DFT results

When FeCo₄Pd intermetallic (P3m1) is calculated with DFT (r2SCAN), the volume is 11.8 Å³ per atom.

When rock-salt CdTe (Fm-3m) is calculated with PET-MAD-S 1.6 (machine-learned potential), the volume is 28.2 Å³ per atom. Experimentally, CdTe (F-43m) has a volume of 34.01 Å³/atom (diffraction).

We ran BEEF-vdW on copper sulfide (CuS) (C2/c) (remark: doubtful: it relaxed to a cell whose proportions differ from the given one's by over 8%) and found that its volume is 17.6 Å³ per atom. Measurements on CuS (P63/mmc) find a volume of 16.97 Å³/atom (diffraction).

When CaB4O7 (Cmcm) (+1.2% biaxial strain in the (001) plane) is calculated with DFT (r2SCAN), the volume is 8.4 Å³ per atom.